crystal & symmetry & case & functional & volume per atom [Å³/atom] & experiment \\
\hline
CsH$_{5}$KP & #8 & - & r2SCAN & 19.0 & - \\
Ni7Ge & P-6m2 & +3.6% biaxial strain in the (0001) plane & SevenNet-l3i5 (machine-learned potential) & 11.6 & - \\
MgZnMo2As4 & P-3m1 & - & AM05 & 17.5 & - \\
Cu$_{5}$Ta & #123 & - & ADP (force field) & 12.9 & - \\
BiInSb$_{2}$Te$_{6}$ & #5 & ordering with Imm2 symmetry, 42% of pairs unlike & PBEsol & 31.1 & - \\
Co$_{2}$NiRhW$_{2}$ & #5 & (001) biaxial strain, ε = +0.8% & r2SCAN & 12.8 & - \\
FeMnNbZr & #216 & - & PET-OMat-S (machine-learned potential) & 15.1 & - \\
GeO$_{2}$ & #12 & - & r2SCAN & 21.6 & GeO2 (P42/mnm): volume 9.23 Å³/atom (diffraction) \\